How well do first-principles methods describe epsilon-Fe2N-type W2C?

### Poisson's ratio
| source | value | notes |
|---|---|---|
| PBEsol | 0.281 | calculated |
| PET-OMAD-S (machine-learned potential) | 0.319 | calculated |
| r2SCAN | 0.29 | calculated |
| experiment | 0.286 | polycrystal |

### Young's modulus
| source | value | notes |
|---|---|---|
| PET-OMAD-S (machine-learned potential) | 354.5 GPa | calculated |
| PBEsol | 462 GPa | calculated |
| r2SCAN | 451 GPa | calculated |
| experiment | 444 GPa | polycrystal, extrapolated to zero porosity from the density dependence |

### Lattice constant a
| source | value | notes |
|---|---|---|
| PBEsol | 5.201 Å | calculated |
| r2SCAN | 5.234 Å | calculated |
| PBE | 5.248 Å | calculated |
| experiment | 5.184 Å | ε-Fe2N type, powder, quenched from 2370-2670 K, neutron diffraction |
| experiment | 5.19 Å | neutron powder diffraction |